rhombohedral sodium bismuth sulfide (R-3m, rhombohedral), +1.6% biaxial strain in the (0001) plane | GW (G₀W₀@PBE) | calculated minimum direct energy gap: 2.183 eV; vs observed: NaBiS2 (alloy, Fm-3m): band gap 1.4 eV (nanostructure, optical absorption)